| Formula | Symmetry | System | experiment | Method | Remark | Result |
|---|---|---|---|---|---|---|
| In<sub>2</sub>Al<sub>3</sub>PAs<sub>4</sub> | I-4m2, #119 | - | - | PBEsol | - | bulk modulus 68 GPa |
| SnC2N2S2 | P-1 | - | optical gap = 3.37 eV (powder, diffuse reflectance) | HSE06 | - | theoretical band gap 3.17 eV |
| InSe | C2/m | -1.5% uniaxial strain along [001] | - | rVV10 | doubtful: it relaxed to a cell whose proportions differ from the given one's by over 8% | volume 27.7 Å³/atom |
| CuAgGa<sub>2</sub>Br<sub>8</sub> | C2, #5 | at 1.5 GPa | - | r2SCAN | - | static dielectric constant 5.4 |
| rock-salt NbC | - | shear strain of +1.8% between the [110] and [001] directions | unstrained NbC (NaCl type, Fm-3m): band gap = 0 eV (a metal, no gap) | rev-vdW-DF2 | - | theoretical band gap 0.00 eV |
| Ti2FeIr2PdAl2 | P-4m2 | +2% biaxial strain in the (001) plane | - | HSE12s | - | magnetic moment 0.23 μB/atom |
| Sn4SiGe5 | Imm2 | -1% biaxial strain in the (010) plane | - | r2SCAN | - | volume 26.8 Å³/atom |
| Zn<sub>3</sub>CoN | P4/mmm, #123 | +1% axial strain in the [001] direction | - | r2SCAN | without LO-TO splitting | highest zone-center phonon 693 cm-1 |
| Zn<sub>3</sub>TeS<sub>2</sub> | I2<sub>1</sub>2<sub>1</sub>2<sub>1</sub>, #24 | biaxially strained by +2% in the (001) plane | - | LDA | - | volume 19.8 Å³/atom |
| Ge<sub>4</sub>STe<sub>3</sub> | R-3m, #166 | - | - | LDA | - | shear modulus (Hill average) 47.56 GPa; Young's modulus (Hill average) 113.3 GPa; elastic constant C11 120.5 GPa; elastic constant C12 26.09 GPa; elastic constant C13 39.24 GPa; elastic constant C33 100.3 GPa |
| inverse spinel Cd<sub>2</sub>SnO<sub>4</sub> | Imma, #74 | - | - | PBEsol | - | formation energy -1.37 eV/atom |
| Hf<sub>2</sub>TiSnC<sub>4</sub> | P3m1, #156 | - | - | SCAN+rVV10 | - | theoretical smallest direct gap 1.414 eV |